Computed values

As measured, BiAgCs2Br6 (Fm-3m) has a highest zone-centre phonon of 175 cm⁻¹ (single crystal, Raman spectroscopy at 532 nm). With AM05, we obtain for BiAgCs₂Br₆ double perovskite (remark: without LO-TO splitting) a highest zone-center phonon frequency of 165 cm-1.
As measured, Cu3SbSe3 (Pnma) has a formation enthalpy of -164 kJ/mol (powder, 298 K, EMF). Calculations on orthorhombic Cu₃SbSe₃ in No. 62 with r²SCAN yield a formation energy of -0.18 eV/atom.
In the lab, Nb4AlC3 (P63/mmc) shows a shear modulus of 127 GPa (413 MAX phase), a Young's modulus of 306 GPa and a Poisson's ratio of 0.2 (413 MAX phase). With vdW-DF3-opt2, we obtain for Nb4AlC3 in P63/mmc an isotropic shear modulus of 150 GPa, an isotropic Young's modulus of 368 GPa, an isotropic Poisson's ratio of 0.225, an elastic constant C11 of 434 GPa, an elastic constant C12 of 128 GPa and an elastic constant C13 of 135 GPa.
In experiments on ThC2 (C2/c), a = 6.691, b = 4.231, c = 6.744 Å (monoclinic C2/c, powder, on the paper's own axes). With revPBE, we obtain for monoclinic ThC₂ a lattice constant a of 6.752 Å, a lattice constant b of 4.272 Å, a lattice constant c of 6.771 Å and a cell angle β of 103.40 degrees.
Experimentally, PdSc (Pm-3m) has a volume of 17.69 Å³/atom (diffraction). With HSE06+D3, we obtain for cubic PdSc in No. 221 a volume of 17.0 Å³/atom.
In the lab, HgTe (F-43m) shows a = 6.429 Å (sphalerite, 298 K). With HSE06+D3, we obtain for zinc-blende HgTe a lattice constant a of 6.448 Å.
With vdW-DF3-opt2, we obtain for cubic Mo₂Hf in No. 227 a net magnetic moment of 0.00 μB/atom.
With rVV10, we obtain for monoclinic Li₆Rb₅B₁₁O₂₂ in No. 5 a formation energy of -2.46 eV/atom.
When LiClO4 (Pnma) is measured, a = 8.657, b = 6.913, c = 4.832 Å (diffraction, on the paper's own axes). With B3LYP, we obtain for orthorhombic LiClO₄ in No. 62 a lattice constant a of 8.726 Å, a lattice constant b of 7.001 Å and a lattice constant c of 4.917 Å.
Experiment gives SnCs2I6 (Fm-3m) a volume of 43.67 Å³/atom (293 K, diffraction). Calculations on cubic SnCs₂I₆ in No. 225 with LDA yield a volume of 39.9 Å³/atom.
With PBEsol, we obtain for orthorhombic LuPrSe₃ in No. 63 a formation energy of -1.87 eV/atom.
In experiments on TlCl (Pm-3m), the zone-centre TO phonon is 63 cm⁻¹ (infrared reflectivity oscillator fit). With HSE06+D3, we obtain for cubic TlCl in No. 221 (remark: D3 may have made this false; without LO-TO splitting) a highest zone-center phonon frequency of 56 cm-1.